Simulation summary

Al2Ge2O7 (C2/c) by AFQMC on the volume (with the RPA's size correction and r2SCAN's curve) -> B0 (AFQMC) 116 GPa, AFQMC atomic volume 11.48 Å³/atom [lab value: volume = 11.39 Å³/atom (diffraction)]
SrBi2O6 (P-31m) by AFQMC on the volume (with the RPA's size correction and r2SCAN's curve) -> B0 (AFQMC) 70 GPa, AFQMC atomic volume 15.77 Å³/atom [lab value: volume = 15.77 Å³/atom (diffraction)]
B4C (Cm) by AFQMC on the volume (with the RPA's size correction) -> B0 (AFQMC) 237.5 GPa, AFQMC atomic volume 7.22 Å³/atom, relative change in cell volume on going from DFT to auxiliary-field QMC 0.0 % [lab value: B4C (R-3m): bulk modulus = 241 GPa (polycrystal, 295 K, ultrasonic pulse-echo overlap)]
AlNaTe2 (I4/mcm) by AFQMC on the volume (with the RPA's size correction) -> B0 (AFQMC) 22.6 GPa, AFQMC atomic volume 28.70 Å³/atom, relative change in cell volume on going from DFT to auxiliary-field QMC -2.5 %
chalcopyrite As2SiZn by AFQMC on the volume (with the RPA's size correction) -> B0 (AFQMC) 78.6 GPa, AFQMC atomic volume 21.48 Å³/atom, relative change in cell volume on going from DFT to auxiliary-field QMC 0.1 %
AsCdP (I212121) by AFQMC on the volume (with the RPA's size correction and r2SCAN's curve) -> B0 (AFQMC) 48 GPa, AFQMC atomic volume 23.35 Å³/atom
NaO4RbZn3 (Cm) by AFQMC on the volume (with the RPA's size correction) -> B0 (AFQMC) 97.1 GPa, AFQMC atomic volume 13.77 Å³/atom, relative change in cell volume on going from DFT to auxiliary-field QMC 0.6 %
Al2CNOSc (R-3m) by AFQMC on the volume (with the RPA's size correction and r2SCAN's curve) -> B0 (AFQMC) 188.4 GPa, AFQMC atomic volume 11.18 Å³/atom